Computed values

phenacite-type trigermanium tetranitride, temperature: 300, mass of: Ge, mass: 28.1 by Boltzmann equation in the hybrid HSE06, with Ge's mass set to 28.1 -> average lattice thermal conductivity at room temperature from the Boltzmann transport equation (HSE06, mass of one element changed) 86.52 W m-1 K-1, lattice thermal conductivity along the most conductive direction at room temperature from the Boltzmann transport equation (HSE06, atomic mass of one element changed) 146.28 W m-1 K-1, phonon thermal conductivity κph in the lowest-κ direction at room temperature, from the Boltzmann equation with the HSE06 hybrid functional and a modified mass for one element 56.65 W m-1 K-1, phonon thermal conductivity anisotropy (highest/lowest direction) at room temperature from the Boltzmann equation in HSE06, with mass substitution on one element 2.58, HSE06-BTE mean phonon thermal conductivity κph at room temperature with no isotope disorder and the mass of one element substituted 92.31 W m-1 K-1, average phonon linewidth-to-frequency ratio at room temperature from the HSE06 Boltzmann transport equation with the mass of one element altered 0.34 %
LaAgO2 (R-3m) by DFT (r2SCAN) -> r2SCAN electronic dielectric constant 4.48
Li4NiAs2O8 (P21/c, no. 14) by r2SCAN+U -> elastic shear modulus 28 GPa, E-modulus 72 GPa
gadolinium orthovanadate (GdVO4) (I41/amd, no. 141) by r2SCAN+U -> theoretical Kane energy at the minimum direct band gap 0.00 eV, theoretical absorption onset relative to the band gap 0.26 eV, birefringence at 589 nm 0.209, n at 589 nm 2.25
AlOs3Gd2 (P63/mmc, no. 194), (10-12) facet by DFT (r2SCAN) -> work function Φ 3.22 eV
Ba4Ta2O9 (P-3c1) by G0W0 with spin-orbit coupling -> theoretical VBM–CBM gap 5.69 eV
NaHgF3 (R3c) by the Bethe-Salpeter equation for an X-ray absorption spectrum (on r2SCAN's bands) -> σ_abs at the first F K-edge XAS peak (BSE) 1.10 Mb
SnIn2ZnP4 (I-42m, no. 121), temperature: 300, grain: 20 by Boltzmann equation in PET-MAD, on a structure that the potential relaxed and DFT didn't -> wave-like tunneling fraction of κL at room temperature from the Boltzmann transport equation with a machine learning potential 0.14 %, 4-phonon scattering normalised by total scattering for heat-transporting modes at room temperature (phonon Boltzmann equation, MLFF) 20.4 %, phonon mean free path at 50% cumulative lattice thermal conductivity at room temperature (BTE, machine-learning potential) 393.0 nm, MLIP lattice thermal conductivity in the a direction at room temperature from the phonon BTE 37.75 W m-1 K-1, lattice thermal conductivity κb at room temperature from BTE calculations with an ML potential 37.75 W m-1 K-1, κL along c at room temperature (MLIP-BTE) 37.86 W m-1 K-1
trizinc divanadate (Zn3V2O8) (Cmce, no. 64) by DFT (r2SCAN) -> atomic volume 11.1 Å³ per atom
MoVFeO7 (P-1, no. 2) by r2SCAN+U -> largest local moment 4.01 μB, magnetisation μ0M 0.00 T, energetic preference for ferromagnetism over the lowest-lying alternative ordering -5 meV per magnetic atom [expt.: ordered moment = 4 μB (for Fe, at 4 K, by neutron diffraction)]
Mg4Bi2O9 (P-3c1, no. 165) by hybrid DFT (HSE06) -> atomic volume 11.4 Å³ per atom
Ba2ZnGe2O7 (P-421m) by DFT (r2SCAN) -> lattice thermal conductivity along the most conductive direction at room temperature (r2SCAN) 2.46 W m-1 K-1
In3ScS6 (R3, no. 146) by r2SCAN+rVV10 -> atomic volume 21.8 Å³ per atom
LiVCl4 (C2/m) by r2SCAN+rVV10 -> ρ 2.67 g/cm³, energy above the convex hull of competing phases 9 meV per atom, cohesive energy 3.78 eV per atom
MoDySr2O6 (P21/c, no. 14) by r2SCAN+rVV10 -> ρ 6.40 g/cm³, energy above the convex hull of competing phases 6 meV per atom
HgAg2GeSe4 (I-4, no. 82) by hybrid DFT (HSE06) -> theoretical Eg^dir 0.79 eV